* BaO6PbSn2 (space group No. 25), -1% biaxial strain in the (100) plane: SevenNet-0 (machine-learned potential) strain energy per atom 2.450 meV per atom, average in-plane stress (tensile positive) -2.763 GPa
* NaBiZr2O6 (space group P4mm): DFT-HSE06 calculated band gap 4.17 eV
* CoCuHf4 (space group No. 12), -0.75% uniaxial strain along [010]: DFT-PBE cell volume per atom 18.2 Å³ per atom
* ZnSiO3 (space group R32), -3% uniaxial strain along [0001], other dimensions held: DFT-PBEsol electron effective mass m* 0.33 m₀
* NiPtRu2 (space group No. 47): DFT-r2SCAN cell volume per atom 13.3 Å³ per atom
* niobium arsenide (space group No. 109), +3% uniaxial strain along [100]: DFT-PBE (remark: without LO-TO splitting) ω_max(Γ) 256 cm⁻¹ [measured: unstrained NbAs (non-centrosymmetric body-centred tetragonal (NbAs type), I41md): highest zone-centre phonon 268.2 cm⁻¹ (single crystal, 300 K, polarized micro-Raman)]
* lithium bismuthate (space group No. 167): DFT-PBEsol lattice parameter a 5.405 angstrom, c-axis lattice parameter 14.22 angstrom, ρ 7.308 g/cc, mean nearest-neighbour (NN) spacing 1.952 angstrom, smallest separation between any bismuth atom and another atom 2.113 angstrom
* Gd3In4Si (space group No. 140): PBE+U heat of formation -0.47 eV per atom
* O4SiZr (space group No. 119), -1.2% biaxial strain in the (001) plane: rigid-ion Morse (force field) (remark: doubtful: it relaxed to a cell whose proportions differ from the given one's by over 8%) cell volume per atom 11.6 Å³ per atom [measured: unstrained O4SiZr (I41/amd): volume 10.90 Å³/atom (diffraction)]
* α-Si3N4 (space group P31c), -2.4% biaxial strain in the (0001) plane, other dimensions held: PBE0@PBE calculated band gap 7.16 eV [measured: unstrained Si3N4 (P31c): optical gap 5.6 eV (powder, diffuse reflectance edge)]
* Al2AsGa2P3 (space group No. 6), +3.6% uniaxial strain along [100]: PBE0@PBE calculated band gap 2.41 eV
* ZrNb2H4 (space group I41/a): MACE-MPA-0 (machine-learned potential) cell volume per atom 9.8 Å³ per atom
* AlGa2InSb4 (space group No. 8): DFT-r2SCAN (remark: doubtful: the gap is so narrow that the bands may be crossed or inverted) calculated band gap 0.09 eV
* FeMnP2Se6, 2D form: DFT-HSE06 maximum site-projected spin moment 4.447 μB
* Ge3Ni4Si3 (space group No. 187): SevenNet-l3i5 (machine-learned potential) compression modulus 148 GPa
* In5GaBi6 (space group P-4m2): DFT-PBEsol lattice parameter a 4.861 angstrom, c-axis lattice parameter 14.47 angstrom, ρ 9.218 g/cc, mean nearest-neighbour (NN) spacing 3.079 angstrom, minimum distance from Ga to its nearest neighbors 3.035 angstrom, maximum distance from Ga to its first-shell neighbors 3.035 angstrom
* SSeZn2 (space group No. 115), +2.25% biaxial strain in the (001) plane: DFT-PBEsol cell volume per atom 21.0 Å³ per atom
* MgZnSe2 (space group Pmn21): SevenNet-0+D3(BJ) (machine-learned potential) frequency of the lowest Γ-point optical mode (negative values denote imaginary frequencies) 54.99 cm⁻¹
* Ba2CuMoSe6 (space group No. 87): DFT-PBEsol net spin moment 0.13 μB per atom
* YBiCr2O6 (space group R3), +2.4% biaxial strain in the (0001) plane: BLYP maximum site-projected spin moment 2.806 μB
* NbSSe (space group No. 187), P-6m2 order with 30% unlike pairs: PBE+D3(BJ) lattice parameter a 3.360 angstrom, c-axis lattice parameter 12.18 angstrom, ρ 5.689 g/cc, mean nearest-neighbour (NN) spacing 2.528 angstrom
* GaIn3SSe3 (space group No. 156), +2.25% shear strain between [1-100] and [0001]: r²SCAN+D3(BJ) calculated lowest direct band-gap energy E_dir 0.933 eV
* BaFe4Se6Sr (space group No. 38), spins ferromagnetic: DFT-PBEsol cell volume per atom 22.2 Å³ per atom
* antimony telluride (space group No. 166), -1.5% biaxial strain in the (0001) plane: DFT (LDA) (remark: without LO-TO splitting) ω_max(Γ) 173 cm⁻¹ [measured: unstrained Sb2Te3 (rhombohedral, R-3m): highest zone-centre phonon 165 cm⁻¹ (Raman spectroscopy)]